At the r2SCAN level, Te_Cu in chalcopyrite copper aluminum selenide (1 in every 8 substituted) shows a net spin moment of the cell of 0.997 μB and a largest spin moment on one atom of 0.245 μB.

At the SCAN level, V_Ge^{0} (site 1 of 3) in Ge7C (space group R3m) (-1.6% biaxial strain in the (111) plane, 32-atom supercell) shows a density of states within about 0.4 eV of the Fermi level of 0.260 states/eV per atom.

At the r2SCAN level, In_Na^{0} in sodium cadmium indium sulfide (NaCd2InS4) (space group I-42m) (32-site supercell, all Δμ = 0 relative to the elemental phases) shows a formation energy of 2.7 eV.

At the SevenNet-0 (machine-learned potential) level, the (100) face of Mo-Pd compound MoPd3 (space group I4/mmm) (7.7 Å thick layer) shows a surface energy of 1.8 J/m2.

At the HSE12s level, the (11-20) face of barium calcium nickel germanide (BaCaNi4Ge2) (space group P-6m2) (8.1 Å thick layer) shows a work function of 3.2 eV.

At the r2SCAN+SOC level, the (001) surface of Pd8AuIn2 (space group Immm) (12.0 Å film) shows a work function of 4.8 eV.

At the PBEsol level, strontium lutetium oxide (Sr11LuO24) (space group Amm2) shows a largest spin moment on one atom of 0.464 μB.

According to r2SCAN+SOC, In_i^{0} in indium telluride (In7Te) (space group Fm-3m) (32-atom cell, Te-rich growth conditions) (remark: doubtful: it includes the strain energy of another functional's geometry) has a formation energy of 0.5 eV.

At the PBEsol+DMFT level, the (100) face of manganese rhodium antimonide (MnRh2Sb) (space group I4/mmm) (6.1 Å thick layer) shows a largest lasting moment of a d shell in the paramagnet of 4.097 μB and a largest instantaneous moment of a d shell of 4.165 μB.

According to HISS, V_Cu^{0} (6-fold site) in calcium copper oxide (CaCu7O12) (space group Im-3) (40 atoms per supercell) has a density of states within about 0.4 eV of the Fermi level of 0.156 states/eV per atom.

According to r2SCAN, magnesium gold oxide (Mg4AuO5) (space group I4/m) has a lattice constant a of 6.951 Å, a lattice constant c of 4.217 Å, a density of 6.098 g/cm³, a mean distance to the nearest neighbour of 2.058 Å and a mean distance from Au to its 6 nearest neighbours of 2.307 Å.

According to PET-OMAD-S (machine-learned potential), the Ag-In-Sn compound Ag5In2Sn (space group Pmmm) has a bulk modulus of 82 GPa.

At the N12 level, Sc_Ti^{0} in magnesium scandium titanium sulfide (Mg2ScTi3S8) (space group R-3m) (28 atoms per supercell) shows a density of states within about 0.4 eV of the Fermi level of 0.691 states/eV per atom.

According to r2SCAN, AgBiF4 (space group I41md) has a lattice constant a of 7.660 Å and a lattice constant c of 7.487 Å.

According to LC-ωPBE, a neutral H interstitial in MnNiCl6 (space group P-31m) (24-atom cell) has a calculated widest gap near the Fermi level of 6.460 eV, a calculated gap between filled and empty levels of 6.460 eV, a net spin moment of the cell of 16 μB and a largest spin moment on one atom of 3.748 μB.

At the r2SCAN level, V_Hf^{0} (site 1 of 3) in hafnium chromium nitride (Hf5CrN6) (space group P2/m) (24-site supercell, all Δμ = 0 relative to the elemental phases) shows a formation energy of 1.8 eV.

At the r2SCAN level, Ga_Ni (site 1 of 2) in alpha-nickel(II) molybdate (1 in every 4 substituted) shows a lattice constant a of 9.527 Å, a lattice constant b of 8.683 Å, a lattice constant c of 7.686 Å, a mean distance from the doped site to its 6 nearest neighbours of 1.981 Å and a change in volume per atom of -0.372 %.

According to PBEsol, the (11-20) face of hafnium gallium tin nitride (Hf4GaSnN2) (space group P-6m2) (8.0 Å thick layer) has a work function of 3.5 eV.

At the PBEsol level, the Eu-Zn-In compound EuZnIn (space group Imm2) shows a mean distance from Zn to its 10 nearest neighbours of 3.113 Å.

According to r2SCAN+rVV10, Ru_Co in Rh-Co-Al compound RhCoAl2 (space group Fm-3m) (1 in every 8 substituted) (remark: doubtful) has a substitution energy of -0.8 eV.

At the PBEsol level, erbium manganese germanide (ErMn2Ge2) (space group I4/mmm) shows a density of states within about 0.2 eV of the Fermi level of 1.912 states/eV per atom, a spin polarisation near the Fermi level of -76.27 % and a largest spin moment on one atom of 2.494 μB. Experiment gives ErMn2Ge2 (I4/mmm) an ordered moment of 6.81 μB (polycrystal, for Er, 1.8 K, neutron powder diffraction).

At the SCAN level, Mg_In^{0} in magnesium indium nitride (Mg2InN) (space group R-3m) (28 atoms per supercell) shows a density of states within about 0.4 eV of the Fermi level of 0.230 states/eV per atom.

At the mBEEF level, BaN3Cl (space group P21/m) shows a volume of 20 Å³/atom.

At the PBEsol level, the Ta-V-Mo compound Ta2VMo3 (space group R-3m) shows a volume of 16 Å³/atom.

At the r2SCAN+D3(BJ) level, Rh_Ag^{0} in Mg-Rh-Ag compound Mg6RhAg2 (space group P-3m1) (36-site supercell, all Δμ = 0 relative to the elemental phases) (remark: doubtful: it includes the strain energy of another functional's geometry) shows a formation energy of -0.8 eV.

According to v2-sregTM, the (10-10) face of molybdenum platinum carbide (Mo2PtC) (space group P-3m1) (5.0 Å thick layer) (remark: doubtful) has a density of states within about 0.2 eV of the Fermi level of 0.776 states/eV per atom.

According to r2SCAN, Ti_La in barium lanthanum ruthenium oxide (Ba2LaRuO6) (space group R-3) (1 in every 4 substituted) (remark: not the ground state) has a lattice constant a of 6.002 Å, a lattice constant c of 14.62 Å, a mean distance from the doped site to its 6 nearest neighbours of 2.101 Å and a change in volume per atom of -3.117 %.

At the r2SCAN level, the Nb-V-Mo compound NbV2Mo (space group P4/mmm) shows a density of states within about 0.4 eV of the Fermi level of 1.242 states/eV per atom.

At the v2-sregTM level, the (111) face of Co-Pd compound Co3Pd (space group Pm-3m) (6.2 Å thick layer) shows a work function of 5.0 eV.

According to r2SCAN, the (101) surface of Tl2PtCl4Br2 (space group I4/mmm) (5.7 Å film) has an ionization energy of 6.9 eV.

According to AM05, Hf_Zr (11-fold site) in Zr-Sn compound Zr2Sn (space group P63/mmc) (1 in every 24 substituted) has a density of states within about 0.4 eV of the Fermi level of 0.678 states/eV per atom.

According to r2SCAN, the (100) face of calcium ruthenium phosphide (CaRuP) (space group P4/nmm) (12.1 Å thick layer) has a calculated band gap of 0.0 eV.